## FePtPd2 (Fm-3m), under 6 GPa pressure
EAM (force field) results
mean atomic volume: 13.3 A^3/atom

## ceria (CeO2) (Fm-3m)
GGA-PBEsol results
cell parameter a: 5.398 Å
mass density: 7.269 g/cc
⟨dNN⟩: 2.337 Å
min. Ce–1NN distance: 2.337 Å
first-shell Ce bond distance (max.): 2.337 Å
experiment: a = 5.409 Å (polycrystal, Powder X-ray diffraction), density = 7132 kg/m³ (296 K)

## TiTaN2 (P-3m1)
GGA-PBE results
mean atomic volume: 10.4 A^3/atom

## Co3NiSiGe (Pm)
GGA-PBE results
density of states within about 0.4 eV of the Fermi energy: 0.851 states/eV per atom
spin polarization P close to the Fermi level: -26.85 %
maximum site-projected spin moment: 0.774 Bohr magnetons

## Ge2Si3 (C2/m), +2% biaxial strain in the (001) plane
GFN1-xTB (tight binding) results
mean atomic volume: 23.4 A^3/atom

## Sn2OS (P-4m2)
HSE06@PBE results
calculated minimum direct band gap: 1.131 eV

## ScB7N8 (Cm), +3% uniaxial strain along [010]
GFN1-xTB (tight binding) results
mean atomic volume: 9.2 A^3/atom

## HfCrN2 (P3m1)
GGA-PBEsol results
remark: not the ground state
mass density: 8.792 g/cc
⟨dNN⟩: 1.977 Å
cell parameter a: 3.334 Å
lattice parameter c: 5.073 Å
Cr-site bond length averaged over the 4 nearest neighbours: 1.948 Å

## wurtzite cadmium telluride
GGA-PBE results
calculated minimum direct band gap: 0.791 eV
experiment: CdTe (wurtzite, P63mc): band gap = 1.53 eV (nanostructure, micro-photoluminescence)

## SnGeSi4N8 (Pm), +2.4% (001) biaxial strain, out-of-plane dimension fixed
GFN1-xTB (tight binding) results
hole eff. mass (directional harmonic avg.): 2.292 m_e
elastic strain energy: 14.33 meV atom⁻¹
mean in-plane normal stress in the tension-positive convention: 7.805 GPa

## orthorhombic tungsten diphosphide
GGA-PBEsol results
first-shell P bond distance (max.): 2.160 Å

## ZrO2 (P42/nmc), +3% uniaxial strain along [110], other dimensions held
GGA-PBEsol results
elastic strain energy: 13.36 meV atom⁻¹
applied uniaxial stress (σ > 0 for tension): 13.11 GPa